| formula | symmetry | system | measured | functional | remark | result |
|---|---|---|---|---|---|---|
| GaMn3N | No. 221 | +1.8% shear strain between [110] and [001] | - | MACE-MPA-0 (machine-learned potential) | - | energy relative to the unstrained cell 0.894 meV/atom; shear stress 1.449 GPa |
| PbLi2NSb | No. 123 | - | - | PET-OMAD-S (machine-learned potential) | - | bulk modulus 55 GPa |
| HfZr2TiO8 | P2/m | - | - | RPBE | - | mean electron effective mass 1.29 m_e |
| w-InN | - | - | - | DFT-PBEsol | - | lowest optical phonon at the zone centre (negative if imaginary) 83.93 cm⁻¹ |
| AlB2-type TaB2 | - | on the lattice of MoB2 | unstrained TaB2 (P6/mmm): shear modulus = 228 GPa (powder), Young's modulus = 478 GPa (ceramic, 298 K, extrapolated to zero porosity) | PET-OMat-S (machine-learned potential) | - | shear modulus (Hill average) 190.5 GPa; Young's modulus (Hill average) 473.8 GPa; elastic constant C11 619.2 GPa; elastic constant C12 93.81 GPa; elastic constant C13 253.5 GPa; elastic constant C33 355.5 GPa |
| Ga3Sc2YN6 | No. 156 | - | - | PET-OMAD-S (machine-learned potential) | - | volume 10.8 Å³/atom |
| Cu4Ni3 | No. 12 | +1.5% uniaxial strain along [010] | - | DFT (LDA) | doubtful | density of states within about 0.2 eV of the Fermi level 0.837 states/eV per atom |
| Cr2FeO4 | No. 227 | - | saturation moment per atom = 0.12 μB (spinel, 4.2 K, at 10 kOe) | DFT-PBEsol | - | net magnetic moment 0.28 μB/atom |
| NbTi2Hf3N6 | No. 38 | - | - | PET-OMat-S (machine-learned potential) | - | formation energy -1.61 eV/atom |
| RhRu3 | No. 187 | -1.5% biaxial strain in the (0001) plane | - | PET-MAD-S 1.6 (machine-learned potential) | - | volume 13.3 Å³/atom |
| L12 Fe3Ga | Pm-3m | +3% uniaxial strain along [001] | unstrained Fe3Ga (Fm-3m): ordered moment = 1.7 μB (for Fe) | DFT-PBEsol | - | mean Fermi velocity 2.786 10⁵ m/s; largest spin moment on one atom 2.396 μB; energy relative to the unstrained cell 2.688 meV/atom; uniaxial stress, positive in tension 2.774 GPa |
| Fe2LaP2 | No. 139 | +1.6% biaxial strain in the (001) plane, other dimensions held | - | DFT-PBE | - | density of states within about 0.2 eV of the Fermi level 0.720 states/eV per atom; mean in-plane stress, positive in tension 5.298 GPa |
| ordered Sn0.4Si0.6 | No. 8 | - | - | DFT-r2SCAN | - | lattice constant a 13.72 Å; lattice constant b 4.141 Å; lattice constant c 10.23 Å; density 4.205 g/cm³; mean distance to the nearest neighbour 2.482 Å; β of the conventional cell 119.1 ° |
| Mn3CoTi2O8 | I212121 | - | - | DFT-r2SCAN | - | largest spin moment on one atom 4.490 μB |
| Pt6Si5 | No. 11 | -3% uniaxial strain along [010] | - | DFT-PBEsol | - | volume 15.0 Å³/atom |
| Fe2CaPAs | No. 107 | - | - | DFT-PBEsol | - | volume 14.8 Å³/atom |
| SnSSe | P63mc | - | - | PBE+D3(BJ) | without LO-TO splitting | highest zone-center phonon frequency 281 cm-1 |
| ordered WSe0.5Te1.5 | No. 156 | -4.5% uniaxial strain along [1-100] | - | DFT (LDA) | - | calculated band gap 0.60 eV |
| ordered Si0.5Ge2.5P4 | No. 6 | - | - | PET-OMat-S (machine-learned potential) | - | formation energy 0.19 eV/atom |
| ordered Zr0.5Hf0.5O2 | No. 115 | +3.6% uniaxial strain along [110], other dimensions held | - | PET-OMat-S (machine-learned potential) | - | energy relative to the unstrained cell 19.35 meV/atom; uniaxial stress, positive in tension 14.76 GPa |
| Co8NbW2Ti | No. 156 | - | - | DFT-PBEsol | - | volume 11.8 Å³/atom |
| HfZrCN | No. 8 | +1% biaxial strain in the (010) plane | - | revPBE | - | volume 12.7 Å³/atom |
| Ta5VC4 | P-3m1 | - | - | DFT-PBEsol | - | formation energy -0.34 eV/atom |
| ordered W0.75Mo0.25O3 | No. 25 | +3% uniaxial strain along [001], other dimensions held | - | DFT-PBEsol | - | calculated smallest direct gap 0.312 eV |
| ordered Sr0.5Ba0.5ZrO3 | No. 123 | +1.5% uniaxial strain along [100] | - | DFT-r2SCAN | - | volume 14.7 Å³/atom |
| clinopyroxene MgGeO3 | No. 15 | - | a = 9.604, b = 8.937, c = 5.16 Å (298 K, X-ray powder diffraction, on the paper's own axes); MgGeO3 (ilmenite, R-3): density = 4.97 g/cm³ | DFT-PBEsol | - | lattice constant a 9.620 Å; lattice constant b 8.951 Å; lattice constant c 5.179 Å; density 4.396 g/cm³; mean distance to the nearest neighbour 1.806 Å; β of the conventional cell 100.8 ° |
| SiSSe | P3m1 | - | - | optB88-vdW | - | elastic constant C33 37.14 GPa; elastic constant C44 10.28 GPa |
| ordered Hf0.25Zr0.75O2 | No. 115 | +1% biaxial strain in the (001) plane | - | DFT-PBEsol | - | energy relative to the unstrained cell 3.620 meV/atom; mean in-plane stress, positive in tension 5.615 GPa |
| Sn2OF2 | No. 12 | -1% biaxial strain in the (001) plane | unstrained Sn2OF2 (C2/m): volume = 18.87 Å³/atom (diffraction) | DFT (LDA) | - | volume 16.8 Å³/atom |
| CaMgCuO3 | Imm2 | at 8 GPa | - | MACE-MPA-0 (machine-learned potential) | - | volume 10.9 Å³/atom |
| AuLi3 | No. 225 | - | - | MS2 | - | density of states within about 0.2 eV of the Fermi level 0.326 states/eV per atom; mean Fermi velocity 7.289 10⁵ m/s |
| ordered Ba0.5Sr0.5HfO3 | No. 38 | +2% biaxial strain in the (001) plane, other dimensions held | - | mBJ | - | calculated smallest direct gap 5.342 eV |